| formula | space group | system | theory | computed Eg^dir [eV] | measured |
|---|---|---|---|---|---|
| AlSCl | R3m | - | DFT-LDA | 3.640 | - |
| GaAlIn2Te6 | P1 | - | DD-PBE0 | 1.320 | - |
| Zn2MgSSe2 | I-4m2 | - | BEEF-vdW | 1.841 | - |
| CsBrF2 | Pnnm | pressurized to 6 GPa | HSE06 hybrid DFT | 5.116 | - |
| AlInPSb | P2221 | - | GAM | 0.366 | - |
| Pb2CdS2Se | Cm | +3% biaxial strain in the (001) plane | SCAN | 1.303 | - |
| Cd2MgS2Te | P3m1 | - | GW (G0W0 from PBE) | 0.791 | - |
| Al5P4Sb | I-4 | - | GGA-PBEsol | 1.550 | - |
| GaAl2BAs4 | Amm2 | on the lattice of GaAl2BP4 | AK13 | 1.080 | - |
| InScN2 | I41/amd | (001) plane strained biaxially by +0.75% | HSE06 hybrid DFT | 2.806 | - |
| cubic antiperovskite Li3OI | - | - | LC-ωPBE | 10.55 | - |
| BaSrSbF | P4/nmm | - | r2SCANh | 1.739 | - |
| Sc2GaN3 | I4/mmm | at 3 GPa | HSE06 hybrid DFT | 1.552 | - |
| AsNO | I212121 | - | PBEsol+D3 | 2.609 | - |
| HgNaCsS2 | I-4m2 | - | GGA-PBEsol | 0.891 | - |
| barium hexafluoroplumbate(IV) | R-3m | lattice parameters set to BaSnF6 values | HSE06 hybrid DFT | 5.408 | - |
| AgI | Cmme | - | GW (G0W0 from HSE06) | 3.955 | AgI (P63mc): band gap 2.8 eV |
| Li2LaScTe4 | P2/m | - | HISS | 1.792 | - |
| AlInO3 | R32 | - | HSE06 hybrid DFT | 4.571 | - |
| PtZrBa2O6 | Fm-3m | - | rSCAN | 1.941 | - |
| Al3GaN4 | Amm2 | (001) plane strained biaxially by -1% | WC | 3.265 | Al0.75Ga0.25N (alloy, wurtzite, P63mc): band gap 5.25 eV (film, 300 K, deep-UV photoluminescence) |
| molybdenum dinitride | P63/mmc | pressurized to 20 GPa | HSE06 hybrid DFT | 1.800 | - |
| HgZn4Se2Te3 | R3m | -1.2% uniaxial strain along [11-20] | GW (G0W0 from r2SCAN) | 0.603 | - |
| Zr2N2S | I4/mmm | - | r2SCAN+SOC | 1.519 | - |